Simulation summary

1. GeHg2Se2Si [Pc]: PBEsol formation enthalpy -0.1 eV/atom
2. fcc Ag, +1.6% uniaxial strain along [111], other dimensions held: HSE06 calculated band gap 0.0 eV [observed: unstrained Ag (Fm-3m): band gap 0 eV (a metal, no gap)]
3. Co4TaW [Cmmm], on the lattice of TaWMo4: HSE12s density of states within about 0.2 eV of the Fermi energy 0.570 states/eV per atom, spin polarisation near the Fermi level 0.30 %, largest atomic spin magnetic moment 2.124 μ_B
4. O5PTa [P4/nmm]: SevenNet-0 (machine-learned potential) atomic volume 12 Å³/atom [observed: O5PTa (P21/c): volume 14.08 Å³/atom (diffraction)]